## tetragonal V₂BiYO₈ (I-4m2, #119)
GW (G₀W₀@r²SCAN) results
calculated widest gap near the Fermi level: 4.730 eV
calculated gap between filled and empty levels: 4.730 eV
experiment: Bi0.5Y0.5VO4 (alloy, I41/amd): band gap = 2.7 eV (diffuse reflectance onset)

## rutile VO₂(110) slab (P4₂/mnm, #136), t_film = 6.4 Å
GGA-PBEsol results
surface energy: 0.4 J/m2

## cubic HoB₁₂ (Fm-3m, #225)
mBEEF results
calculated band gap: 0.0 eV
experiment: band gap = 0 eV (metallic, no gap)

## Ru5Ir6Co (Immm), (001) surface, 11.3 Å film
r²SCAN results
work function: 5.2 eV

## orthorhombic PbSr₂ (Pnma, #62)
GGA-PBEsol results
lattice constant a: 8.230 Å
lattice constant b: 5.431 Å
lattice constant c: 10.09 Å
density: 5.635 g/cm³
mean distance to the nearest neighbour: 3.375 Å
shortest distance between two atoms: 3.321 Å
experiment: a = 8.445, b = 5.391, c = 10.139 Å (diffraction, on the paper's own axes)

## orthorhombic PdPtTi (Pnma, #62), neutral vacancy on the platinum sublattice, 24-atom cell, chemical potentials of the pure elements
r²SCAN results
defect formation energy: 2.7 eV

## monoclinic Cu₃Ni₇(110) slab (C2/m, #12), t_film = 10.1 Å
HSEsol results
net moment: 0.6 μB/atom

## CaAs (P-62m), (10-10) surface, 4.5 Å film
r²SCAN results
mean distance to the nearest neighbour: 2.685 Å
distance between the film's outermost nuclei: 2.367 Å
shortest distance between two atoms: 2.525 Å

## V5RuSi2 (P-4m2), Ge substituting for Si, 1 in 8
HSE results
density of states within about 0.4 eV of the Fermi level: 0.375 states/eV per atom

## hexagonal Ga₅RhZr₃ (P-62m, #189)
GGA-PBEsol results
lowest optical phonon at the zone centre (negative if imaginary): 122.2 cm⁻¹

## y-Y₂Si₂O₇, sulfur substitutional on oxygen (site 5 of 5), 1 of 28 replaced
HSE results
calculated widest gap near the Fermi level: 6.319 eV
calculated gap between filled and empty levels: 6.319 eV

## V2WFe4Ga (Pmmm)
r²SCAN results
remark: doubtful
longitudinal speed of sound in a polycrystal: 5.190 km/s
transverse speed of sound in a polycrystal: 2.842 km/s
elastic Debye temperature: 401.4 K

## cubic PtTa₃ (Pm-3n, #223), neutral vacancy on the tantalum sublattice, supercell of 32 atoms, under tantalum-rich conditions
r²SCAN results
defect formation energy: 2.3 eV

## rhombohedral Al₇Ag(11-20) slab (R-3m, #166), t_film = 5.7 Å
HSE results
calculated band gap: 0.0 eV

## rhombohedral AuNi₂PtSc₄ (R-3m, #166)
SevenNet-0 (machine-learned potential) results
energy of formation: -0.8 eV/atom

## SrIrNiSb2 (P4/nmm), (100) surface, 6.8 Å film
HSE results
remark: doubtful: it includes the strain energy of another functional's geometry
surface energy: 0.9 J/m2